Simulation summary

With r2SCAN, we obtain for chalcopyrite-type LiPN₂ a calculated minimum direct band gap of 5.24 eV. With HSE06, we obtain for indium pyrosilicate (#12) a calculated minimum direct band gap of 4.79 eV and a calculated fundamental gap including spin–orbit effects of 4.72 eV. With r2SCAN+U, we obtain for bismuth nickel oxide (#2) a calculated minimum direct band gap of 1.10 eV. Calculations on Bi₂SeS₂ (#166) with HSE06+D3 yield a calculated minimum direct band gap of 1.61 eV, a calculated fundamental gap including spin–orbit effects of 0.76 eV, a crystal density of 6.65 g/cm³ and a formation energy with respect to competing phases of 88 meV per atom. Calculations on PbBi5O7(NO3)4F (P1) with HSE06 yield a calculated minimum direct band gap of 2.66 eV and a calculated fundamental gap including spin–orbit effects of 2.38 eV. With HSE06, we obtain for HgCu₂TeI₂ (#36) a calculated minimum direct band gap of 2.01 eV. As measured, BP (F-43m) has a smallest direct gap of 4.25 eV (film, photo- and electroreflectance). As measured, BP (sphalerite, F-43m) has a density of 2.9 g/cm³ (low-temperature form). Calculations on boron monophosphide (#160) with HSE06 yield a calculated minimum direct band gap of 3.96 eV and a crystal density of 3.00 g/cm³. In the lab, TiO2 (anatase, I41/amd) shows a smallest direct gap of 3.5 eV. Calculations on TiO2 (C2/m) with HSE06 yield a calculated minimum direct band gap of 3.89 eV. Calculations on SrNi4O8 (R-3m) with r2SCAN+U yield a calculated minimum direct band gap of 0.52 eV. Calculations on TmPS (#62) with HSE06 (remark: 4f levels left out) yield a calculated minimum direct band gap of 0.43 eV. With HSE06, we obtain for SnNiF₈ (#44) a calculated minimum direct band gap of 2.73 eV and a calculated fundamental gap including spin–orbit effects of 2.46 eV. With HSE06, we obtain for ordered Mg₀.₈Zn₀.₂Se (#160) a calculated minimum direct band gap of 3.05 eV.